We ran DFT (r2SCAN) on Tl3AsSe2S [Cm] (uniaxial strain ∥ [001]: +1.6%) and found that its conduction-band effective mass is 0.39 m_e.

When Ti3Si5C8 [P-4] is calculated with PET-OMAD-S (machine-learned potential), the bulk elastic modulus is 190 GPa.

We ran DFT (PBEsol) on LaScInN3 [Imm2] (using the YScInN3 cell parameters) and found that its calculated minimum vertical band gap is 0.640 eV.

When KLaZr2O6 [P4/mmm] (using the KLaTi2O6 cell parameters) is calculated with DFT (r2SCAN), the frequency of the lowest Γ-point optical mode (negative values denote imaginary frequencies) is -147.1 cm⁻¹.

We ran DFT (LDA) on Mg2SnSiN4 [I-4] (uniaxial strain ∥ [001]: -1.6%) and found that its volume per atom is 11.9 A^3/atom.

When hexagonal diamond silicon [P63/mmc] (+2.4% biaxial strain parallel to (0001)) is calculated with DFT (PBEsol), the volume per atom is 20.9 A^3/atom. Experimentally, unstrained Si (Fd-3m) has a volume of 20.02 Å³/atom (298 K, diffraction).

We ran DFT (PBE) on Ta2IrCo5 [Amm2] (-3.6% biaxial strain in the (010) plane, other dimensions held) and found that its density of states N(E) averaged over approximately EF ± 0.2 eV is 0.803 states/eV per atom.

We ran HSE06@PBE on ordered In0.5Ga0.5N [P3m1] (+2% biaxial strain parallel to (0001)) and found that its calculated minimum vertical band gap is 1.084 eV. Measurements on In0.5Ga0.5N (alloy, wurtzite, P63mc) find a band gap of 1.75 eV (film, 295 K, optical absorption).

We ran hybrid DFT (HSE06) on titanium dioxide (TiO2) [P42/nmc] and found that its calculated VBM–CBM gap is 3.98 eV. Measurements on TiO2 (TiO2(B)) find a band gap of 3.0 eV (n-type).

When Au2ClI [R-3m] is calculated with DFT (LDA), the density of states N(E) averaged over approximately EF ± 0.2 eV is 0.397 states/eV per atom and the average electron speed at the Fermi level is 4.577 10⁵ m/s.

When YAlN2 [R-3m] is calculated with PET-OMAD-S (machine-learned potential), the c44 is 97.22 GPa, the ν_VRH is 0.296, the longitudinal wave velocity of the polycrystalline aggregate is 7.827 km s⁻¹, the vt (polycrystal) is 4.210 km s⁻¹ and the elastic Debye temperature θD is 624.8 K.

When Ni3Sn2Bi2 [C2/m] ((001) in-plane biaxial strain of +1.5%, no out-of-plane cell relaxation) is calculated with DFT (PBEsol), the mean nearest-neighbor separation is 2.655 angstrom, the minimum first-shell distance around Sn is 2.656 angstrom and the longest Sn bond length in the first coordination shell is 2.793 angstrom.

When K2ClBr [R-3m] (+1.6% biaxial strain in the (0001) plane) is calculated with GW (G₀W₀@PBE), the calculated VBM–CBM gap is 7.19 eV.

When NaCl-type cesium bromide is calculated with DFT (PBEsol) (remark: without LO-TO splitting), the ω_max(Γ) is 72 cm⁻¹. As measured, CsBr (Pm-3m) has a highest zone-centre phonon of 76.39 cm⁻¹ (measured phonon dispersion).

We ran DFT (PBEsol) on Co3Ni3Cd2N2 [Pmmm] (ε = +4.5% along [100], all other strain components zero) and found that its magnetization M is 0.37 μ_B/atom.

When α-Zr [P63/mmc] (+2% biaxial strain in the (10-10) plane) is calculated with MACE-MPA-0 (machine-learned potential) (remark: without LO-TO splitting), the ω_max(Γ) is 92 cm⁻¹.